Computed values

According to LDA+U, spinel cadmium thiochromite has a net moment of 0.86 μB per atom. In experiments on CdCr2S4 (Fd-3m), the saturation moment per atom is 0.793 μB (spinel, single crystal, 4.2 K, vapor transport grown).
According to PBE0, antifluorite Rb2Se (Fm-3m) has a computed smallest direct gap of 3.814 eV.
At the SevenNet-l3i5 (machine-learned potential) level, HfZrVN3 (Imm2) (+1% biaxial strain in the (001) plane) shows an energy relative to the unstrained cell of 2.739 meV/atom and a mean in-plane stress, positive in tension of 3.940 GPa.
At the DFT-PBEsol level, SnMoS₅ (Pmn2₁) shows a density of 3.293 g/cm³, a mean distance to the nearest neighbour of 2.246 Å, a lattice constant a of 4.710 Å, a lattice constant b of 4.701 Å and a lattice constant c of 17.08 Å.
At the PET-OMat-S (machine-learned potential) level, Fe2AsBr (R-3m) (remark: without LO-TO splitting) shows a top optical phonon of 287 cm⁻¹.
At the LAK level, PtPdSi₂ (P2₁/m) shows a density of states within about 0.2 eV of the Fermi level of 0.220 states/eV per atom.
At the MACE-MPA-0 (machine-learned potential) level, CuPt-type In₀.₅Ga₀.₅P shows a volume of 23.9 Å³ per atom.
At the GW (G₀W₀@PBE) level, B₃As₂Sb (P3m1) (-2.4% uniaxial strain parallel to [0001]) shows a computed smallest direct gap of 2.122 eV.
According to PET-OMat-S (machine-learned potential), PtFe₅ (P4/mmm) has a volume of 12.5 Å³ per atom.
According to PET-OMat-S (machine-learned potential), γ′-Fe₄C has a shear modulus (Hill average) of 47.15 GPa, a Young's modulus (Hill average) of 131.2 GPa, an elastic constant C11 of 313.4 GPa, an elastic constant C12 of 143.5 GPa and an elastic constant C44 of 31.10 GPa.
At the DFT-PBE level, Ru₃Rh₂Al₅ (P4/mmm) (+2% (100) biaxial strain, out-of-plane dimension fixed) (remark: doubtful: the k-mesh, or the interpolation on it, may be too coarse) shows a density of states at the Fermi level of 0.586 states/eV per atom.
At the rSCAN level, Hf2Zr2VN5 (R-3m) shows a density of states within about 0.2 eV of the Fermi level of 0.396 states/eV per atom.
At the DFT-PBEsol level, ordered Hf₀.₅Ti₀.₅O₂ (P2₁/c) shows a volume of 11.3 Å³ per atom.
At the DFT-r2SCAN level, RbLiSe (F-43m) (remark: doubtful: the cell is unstable against strain in DFT) shows an elastic constant C11 of 35.17 GPa, an elastic constant C12 of 12.21 GPa and an elastic constant C44 of -45.99 GPa.
According to DFT-PBEsol, Ta₄OsFe₂Ir (R-3m) (-1.2% uniaxial strain parallel to [0001]) has a lattice constant a of 4.423 Å, a lattice constant c of 21.31 Å, a density of 16.80 g/cm³, a mean distance to the nearest neighbour of 2.654 Å, a shortest distance from Os to its first shell of neighbours of 2.647 Å and a longest distance from Os to its first shell of neighbours of 2.695 Å.
According to Tersoff (force field), 4H-elemental silicon has a volume of 20.0 Å³ per atom. Measurements on Si (Fd-3m) find a volume of 20.02 Å³/atom (298 K, diffraction).